Simulation summary

1. TiCu8Te4I4 [F-43m]: PBEsol volume per atom 25 Å³/atom
2. MnN [R-3c]: r2SCAN volume per atom 13 Å³/atom
3. Zr2Se [Pnnm]: r2SCAN+rVV10 volume per atom 20 Å³/atom [expt.: volume 19.91 Å³/atom (diffraction)]
4. Ca2As2O7 (calcium pyroarsenate) [Fd-3m]: HSE06 volume per atom 11 Å³/atom
5. CdGeN2 [I-42d]: r2SCAN volume per atom 13 Å³/atom
6. Rb2AgVTe4 [Fddd]: r2SCAN+rVV10 volume per atom 36 Å³/atom
7. GaScMgO4 [P2/m]: r2SCAN volume per atom 11 Å³/atom
8. Cu2ScInO4 [P2/m]: HSE06 volume per atom 13 Å³/atom
9. LuPdIn [P-62m]: r2SCAN volume per atom 21 Å³/atom
10. AuPt4IrNi26Ge30BAs [Pm]: r2SCAN volume per atom 14 Å³/atom
11. Zr3AlN [Cmcm]: r2SCAN volume per atom 17 Å³/atom
12. Sn6Cu2Ni4Zr5Na2K [P3m1]: r2SCAN volume per atom 24 Å³/atom
13. Sr3NTe [Pm-3m]: r2SCAN volume per atom 28 Å³/atom
14. monoclinic hafnia [P21/c], spin-paired calculation: r2SCAN volume per atom 12 Å³/atom [expt.: HfO2 (P21/c): volume 11.53 Å³/atom (diffraction)]
15. ordered Ca2Mg1.5Cd1.5AgAs4 [P3m1]: r2SCAN volume per atom 23 Å³/atom
16. NiFeTe [R3m]: r2SCAN volume per atom 17 Å³/atom
17. ordered CdSn0.5Ge0.5N2 [I-4]: r2SCAN volume per atom 14 Å³/atom
18. Al4AgBaSi2 [R-3m]: r2SCAN volume per atom 22 Å³/atom
19. Zr6Hg6C5 [P-6m2]: r2SCAN volume per atom 18 Å³/atom
20. ZnNi9La4CsGe10 [Cc]: r2SCAN volume per atom 19 Å³/atom
21. Bi16NiTi15O56 [C2]: r2SCAN volume per atom 13 Å³/atom
22. TaHfLuO6 [Pc]: HSE06 volume per atom 12 Å³/atom
23. GeS (germanium monosulfide) [P-421m]: r2SCAN volume per atom 24 Å³/atom [expt.: GeS (Pnma): volume 20.48 Å³/atom (diffraction)]
24. HfBa4O6 [R-3c]: r2SCAN0 volume per atom 18 Å³/atom